Within r2SCAN+D3(BJ), Zn2SSe (P3m1) (at 2 GPa) (remark: without LO-TO splitting) is found to have a highest-frequency Γ mode without LO–TO splitting of 350 cm⁻¹. ScF3 (R-3c) was studied in GLLB-SC, where its calculated E_gap equals 10.9 eV. α-B (R-3m) (+1.5% uniaxial strain along [1-100]) was studied in PBE0@PBE, where its calculated smallest valence-to-conduction band gap at the same k-point equals 3.064 eV. In the lab, B (amorphous) shows a smallest direct gap of 1.38 eV (film, from spectral dependence of imaginary permittivity, optical constants). InGa2P2Sb (I-4m2) (on the lattice of InGa2As2Sb) was studied in HSE06 hybrid DFT, where its calculated E_gap equals 0.6 eV. Within DFT (PBEsol), BaTiO3 (Amm2) (at 2.5 GPa) is found to have a frequency of the lowest Γ-point optical mode (negative values denote imaginary frequencies) of -64.57 cm⁻¹, an average ε∞ of 6.306 and a n∞ (orientational average) of 2.511. Measurements on BaTiO3 (P4mm) at ambient pressure find an electronic permittivity of 5.4. Measurements on BaTiO3 (orthorhombic, Amm2) at ambient pressure find a refractive index of 2.395 (at 589 nm, least principal value). SnGeSe2 (Pmc21) (+1% biaxial strain in the (001) plane) was studied in DFT (PBE) (remark: doubtful), where its effective mass of electrons equals 0.26 m_0. hexagonal VMoS2Se2 (#187) (+1.6% biaxial strain in the (0001) plane) was studied in PBE+D3(BJ), where its calculated E_gap equals 0.0 eV. Ba2ZnTeO6 (Fm-3m) (-2% biaxial strain in the (001) plane) was studied in BLYP (remark: doubtful), where its hole effective mass (harmonic mean over directions) equals 1.231 m_0. β′-AgZn (Pm-3m) was studied in DFT (PBE), where its mean density of states in a window of roughly ±0.2 eV centred on EF equals 0.249 states/eV per atom and its avg. Fermi velocity vF equals 14.00 10⁵ m/s. triclinic GST (#2) was studied in DFT (PBE), where its volume equals 32 Å3/atom. Within rev-vdW-DF2, h-boron nitride (+1.6% uniaxial strain along [1-100], other dimensions held) is found to have a calculated smallest valence-to-conduction band gap at the same k-point of 3.443 eV. Experiment gives BN (hexagonal (h-BN), P63/mmc) a smallest direct gap of 6.4 eV (film, 300 K, photocurrent spectroscopy). tetragonal LiBeBi (#129) was studied in r2SCAN meta-GGA, where its volume equals 19 Å3/atom. tetragonal Na2NiCl4 (#141) (+1.5% biaxial strain in the (001) plane) was studied in DFT (PBEsol), where its volume equals 23 Å3/atom. Within DFT (PBEsol), monoclinic Ga7AlN3As5 (#8) is found to have a calculated density of 5.388 g/cm³, a mean nearest-neighbour (NN) spacing of 2.128 Å, a lattice parameter a of 12.30 Å, a unit-cell parameter b of 3.678 Å, a lattice parameter c of 12.90 Å and a β angle of the conventional unit cell of 100.3 deg. Sn4Ge9Si3 (P3m1) was studied in r2SCAN meta-GGA (remark: without LO-TO splitting), where its highest-frequency Γ mode without LO–TO splitting equals 385 cm⁻¹. Within r2SCAN meta-GGA, cubic sodium molybdate (#227) is found to have a lattice parameter a of 9.067 Å, a calculated density of 3.670 g/cm³, a mean nearest-neighbour (NN) spacing of 1.947 Å, a shortest bond length from Na to its first coordination sphere of 2.381 Å and a d_max from Na to its first coordination shell of 2.381 Å. In the lab, Na2MoO4 (Fd-3m) shows a = 9.108 Å (298 K) and a density of 3.5 g/cm³. cubic KLaZrBiO6 (#216) was studied in DFT (PBE), where its mean density of states in a window of roughly ±0.2 eV centred on EF equals 0.219 states/eV per atom. orthorhombic NbMoIrAg (#25) was studied in DFT (PBE), where its volume equals 16 Å3/atom. tetragonal Hf2AgCd (#99) was studied in PW91, where its calculated E_gap equals 0.0 eV. monoclinic ordered Ga0.5Al0.5N (#6) (+0.75% biaxial strain in the (100) plane) was studied in DFT (PBEsol), where its lattice parameter a equals 5.050 Å, its unit-cell parameter b equals 2.947 Å, its lattice parameter c equals 7.222 Å, its calculated density equals 5.780 g/cm³, its mean nearest-neighbour (NN) spacing equals 2.053 Å and its shortest bond length from Ga to its first coordination sphere equals 2.072 Å. Within HSE06@PBE, tetragonal ordered Si2.5Ge0.5C2 (#82) (-1% biaxial strain in the (001) plane) is found to have a calculated smallest valence-to-conduction band gap at the same k-point of 1.670 eV. monoclinic CuAu2TeS3I (#8) was studied in rSCAN (remark: doubtful: it includes the strain energy of another functional's geometry), where its E_f equals 0.0 eV atom⁻¹. Within GFN1-xTB (tight binding), Al3P2As (Pmm2) is found to have a volume of 21 Å3/atom. Within RPBE, cubic perovskite PbSnO3 (Pm-3m) is found to have an effective mass of electrons of 0.19 m_0. Within DFT (PBE), tetragonal CdCrF4 (#140) is found to have a maximum site-projected spin moment of 3.650 μ_B. Within PW91, tetragonal zirconium silicon sulfide (#129) (remark: without LO-TO splitting) is found to have a highest-frequency Γ mode without LO–TO splitting of 337 cm⁻¹. Experimentally, it has a highest zone-centre phonon of 347 cm⁻¹ (tetragonal PbFCl-type, single crystal, 300 K, Raman spectroscopy). Within DFT-LDA, monoclinic Al3Se2S (#8) is found to have a volume of 23 Å3/atom. Within r2SCAN meta-GGA, 6H-zinc selenide is found to have an effective mass of electrons of 0.13 m_0. When ZnSe (zincblende) is measured, the electron mass is 0.17 m_e (density-of-states). Within r2SCAN meta-GGA, trigonal Si2CGe (#156) (-1.2% uniaxial strain along [0001]) is found to have a calculated E_gap of 0.0 eV. CdZnH2F2 (Cmmm) was studied in DFT (PBE), where its effective mass of electrons equals 0.34 m_0. Within r2SCAN meta-GGA, Ni2PdIn3 (Cmmm) is found to have a mean density of states in a window of roughly ±0.2 eV centred on EF of 0.465 states/eV per atom. monoclinic ZrSi2N4 (#6) was studied in MACE-MPA-0 (machine-learned potential), where its E_f equals -1.0 eV atom⁻¹.